r²SCAN predicts that Ta2W (I4/mmm) has a compression modulus of 234 GPa.
Experimentally, In2O3 (Ia-3) has a band gap of 2.95 eV (ceramic, diffuse reflectance). HSE06 predicts that indium sesquioxide (Pnma, no. 62) has a theoretical direct gap Eg^dir of 1.84 eV and a theoretical band-gap energy (incl. SOC) of 1.71 eV.
r²SCAN gives the (001) surface plane of Sc4TiN4 (I4/m, no. 87) a WF of 2.76 eV.
r²SCAN gives Pt3Cd2 (I4/mmm, no. 139) a ΔHf of -0.31 eV atom⁻¹.
r²SCAN gives Rb2Mn3Te4 (Ibam) a magnetic moment of 0.00 Bohr magnetons per atom.
r2SCAN+D4 gives Bi4Te2Se (P-3m1, no. 164) an average volume per atom of 38.8 Å3/atom.
QSGW with the vertex gives BiScO4 (I4_1md, no. 109) a vertex-corrected QSGW band gap of 2.32 eV and a smallest direct gap in vertex-corrected quasiparticle self-consistent GW of 2.32 eV.
r²SCAN predicts that Pm3Tm (P63/mmc) has an average volume per atom of 34.3 Å3/atom.
HSE06 gives Ag10Si4O13 (P-1) a theoretical E_gap of 1.62 eV.
Boltzmann equation in PBEsol gives SrCu2O2 (I4_1/amd, no. 141) (temperature: 300) an isotropic average of κph at T = 300 K from the Peierls-Boltzmann equation at the PBEsol level of 2.01 W/m·K, a lowest directional κL at 300 K from the PBEsol phonon Boltzmann transport equation of 1.89 W/m·K, a lattice thermal conductivity anisotropy κ_max/κ_min at 300 K (PBEsol, BTE) of 1.19, a mean frequency-normalised phonon broadening at 300 K from Boltzmann transport with the PBEsol functional of 6.50 % and a ratio of off-diagonal to total phonon thermal conductivity at 300 K in a PBEsol BTE calculation of 17.00 %.
DD-r2SCANH with spin-orbit coupling gives Ruddlesden-Popper Ba2ZrO4 (I4/mmm) a DD-r2SCANH minimum direct gap minus fundamental gap of 0.16 eV.
r2SCAN+rVV10 gives TaW7 (P4/mmm) an average volume per atom of 16.0 Å3/atom.
r2SCAN, of the electrons alone, at long wavelengths gives CuMgInTe3 (C222_1, no. 20) a refractive index n of 2.931 and an optical anisotropy Δn of 0.177.
r2SCAN+D4, from the optical spectrum gives TiSBr (Pmmn, no. 59) an intraband plasma energy ħω_p of 1.53 eV.
HSE06 predicts that podlesnoite (BaCa2(CO3)2F2) has a high-frequency dielectric constant of 2.47, a minimum optical phonon frequency at q = 0 of 66 1/cm and a highest Γ-point phonon frequency including LO–TO splitting of 1626 1/cm.
strained cells' levels (r2SCAN, without spin-orbit coupling) predicts that HgBeTe2 (I-42d, no. 122) has an electron deformation potential of 3.3 eV.
Measurements on Ba2BiNbO6 (double perovskite, R-3) find a smallest direct gap of 3.24 eV (film, UV-vis transmission and reflection). r2SCANh gives Ba2BiNbO6 (R-3, no. 148) a theoretical direct gap Eg^dir of 3.11 eV and a mass per unit volume of 7.13 g/cc.
HSE06 predicts that Ag2ZnSnTeS3 (P1, no. 1) has a theoretical direct gap Eg^dir of 1.45 eV, a mass per unit volume of 5.11 g/cc and a formation energy ΔEcp relative to the most competing phases of 33 meV/atom.
r²SCAN predicts that Ho3Pd2Ga9 (Immm, no. 71) has a mass per unit volume of 8.92 g/cc, a formation energy ΔEcp relative to the most competing phases of -5 meV/atom and an electronic DOS g(EF) of 0.18 per eV per atom.
r2SCAN+U with the gap of HSE06, with independent particles gives FeV2O6 (C2/m, no. 12) a thin-film extinction coefficient (k) at λ = 193 nm of 1.30 and a refractive index n of the film at 193 nm of 2.26.
r²SCAN predicts that the (10-11) surface plane of HfZr2 (P6/mmm, no. 191) has a WF of 3.85 eV.
r2SCAN+rVV10 predicts that RbSn2Sb2 (R-3m, no. 166) has a magnetic moment of 0.00 Bohr magnetons per atom.
r²SCAN gives Zr3S (P4_2/n, no. 86) a ΔHf of -0.90 eV atom⁻¹.
r²SCAN gives TiTa2C (Cmmm, no. 65) a magnetic moment of 0.00 Bohr magnetons per atom.